crystal	symmetry	case	method	result	observed
BaAl2HfO6	I-42m	-	DFT (PBE)	calculated band-gap energy 3.47 eV	-
rhombohedral SrAl₂SnO₆	R32	pressurized to 7.5 GPa	PBE0@PBE	calculated band-gap energy 2.98 eV	-
monoclinic Sc₂O₃ (scandium oxide)	C2/m	-	DFT (PBEsol)	average volume per atom 11.9 Å3/atom	Sc2O3 (Ia-3): volume = 11.92 Å³/atom (diffraction)
monoclinic NbW₂Mo₃	C2/m	-	PET-MAD-S 1.6 (machine-learned potential)	average volume per atom 16.2 Å3/atom	-